Simulation summary

According to DFT (r2SCAN), Ga4InP2As3 (R3m) (at 2 GPa) (remark: without LO-TO splitting) has a top zone-centre optical mode of 385 cm⁻¹. According to PET-OMat-S (machine-learned potential), TiNbGeC (P-6m2) has a ΔE_f of -0.7 eV atom⁻¹. According to r2SCAN+rVV10, PbAg2O2 (C2/c) (-1.2% biaxial strain in the (010) plane) has a volume per atom of 17 Å^3/atom. In the lab, unstrained PbAg2O2 (C2/c) shows a volume of 17.30 Å³/atom (diffraction). At the MACE-MPA-0 (machine-learned potential) level, fluorite-type NiSi2 (+2% biaxial strain in the (001) plane) shows a strain-induced change in total energy of 6.021 meV per atom and an average in-plane stress (tensile positive) of 3.535 GPa. According to PBEsol+DMFT, Fe3Zn (R-3m) has a maximum dynamically screened moment of a d shell in the paramagnetic state of 1.898 μB and a largest instantaneous d-electron local moment of 2.381 μB. According to DFT (PBEsol), RbLi2Bi (Fm-3m) has a calculated minimum direct band gap of 0.590 eV. According to SCAN, TaS2H (R3m) (remark: doubtful) has an electron effective mass m* of 0.66 m_0. At the revTPSS level, Ti2CSi (P63/mmc) (remark: doubtful) shows a density of states within about 0.2 eV of the Fermi energy of 0.375 states/eV per atom. According to AFQMC, LiF has a cohesive energy per atom of 4.461 eV atom⁻¹. In experiments on it, the cohesive energy is 4.46 eV per atom (with the zero-point energy taken out). According to DFT (r2SCAN), Ba2Au (P-3m1) (+3% shear strain between [11-20] and [0001]) has a lowest q = 0 optical phonon frequency ν_opt (minus sign if imaginary) of 57.01 cm⁻¹. At the rVV10 level, Mo3S5Te (P3m1) shows a density of states within about 0.2 eV of the Fermi energy of 0.412 states/eV per atom, a Hill shear modulus of 27.33 GPa, a Hill-averaged Young's modulus of 69.60 GPa, an elastic stiffness c11 of 163.0 GPa, an elastic stiffness c12 of 14.22 GPa and an elastic stiffness c13 of 27.62 GPa. According to PBEsol+D3(BJ), Cu2TeI3Br3 (P1) (remark: doubtful: this method may have relaxed the cell to another structure than the given one) has a hole conductivity effective mass (directional harmonic mean) of 0.604 m_0. According to vdW-DF3-opt2, Ga2MgSe4 (R-3m) (remark: without LO-TO splitting) has a top zone-centre optical mode of 310 cm⁻¹. According to DFT (r2SCAN), In4NiIr (P4/mmm) has a density of states within about 0.2 eV of the Fermi energy of 0.451 states/eV per atom. At the hybrid DFT (HSE06) level, 3R-GaCuO2 (-0.5% biaxial strain in the (10-10) plane) shows a volume per atom of 11 Å^3/atom. Experiment gives unstrained GaCuO2 (R-3m) a volume of 11.32 Å³/atom (diffraction). At the r2SCAN+D3(BJ) level, RuHfIBr5 (Cm) shows a ΔE_f of -1.3 eV atom⁻¹.